First-principles data

Q: What does DFT (r2SCAN) give for the (102) surface of Li5GaGe2O8 in #4?
A: The surface energy per unit area is 0.85 J/m².

Q: What does r2SCANh give for GaHf3N2 in #194?
A: The calculated band-gap energy is 0.00 eV.

Q: What does r2SCAN+D4 give for antimony telluride in #12?
A: The volume per atom is 33.8 Å3/atom.
Experimentally, Sb2Te3 (R-3m) has a volume of 31.97 Å³/atom (302 K, diffraction).

Task: estimate the DFT (r2SCAN) result for Cd4ZnTe5 in I-4.
Answer: ε∞ (r2SCAN) 7.58

Task: estimate the hybrid DFT (HSE06) result for BaSrInSbO6 in F-43m.
Answer: calculated band-gap energy 3.01 eV

Q: What does DFT (r2SCAN) give for Fe2Co5Ni5 in #123?
A: The rigidity modulus is 94 GPa and the modulus of elasticity is 246 GPa.

Q: What does DFT (r2SCAN) give for TiTaSb in #139 (remark: the magnetic order is undecided)?
A: The magnetic moment per atom is 0.04 μB/atom.

Task: estimate the r2SCAN+rVV10 result for Sr2ZnAsN in #123.
Answer: volume per atom 21.5 Å3/atom

Q: What does r2SCAN+U give for Ba2MnTiO6 in #166?
A: The formation energy of a surface O vacancy is 0.87 eV.

Task: estimate the r2SCAN+rVV10, with faces that a learned potential relaxed and DFT didn't result for Sc8Te3 in #12.
Answer: 5 nm particle formation energy from slabs optimized with a machine learning potential rather than DFT -0.556 eV atom⁻¹

Task: estimate the r2SCAN+rVV10 result for Ag2Zn(CO3)2 in #148.
Answer: crystal density 5.56 g/cm^3, energy relative to competing phases 37 meV atom⁻¹ and cohesive energy per atom 4.86 eV atom⁻¹

Q: What does DFT (r2SCAN) give for CaIrF6 in #148 (remark: the magnetic order is undecided)?
A: The largest local moment is 0.52 μ_B, the spontaneous magnetization is 0.10 T and the magnetic energy difference ΔE = E_other − EFM (lowest-energy other order) is 0.0 meV per magnetic atom.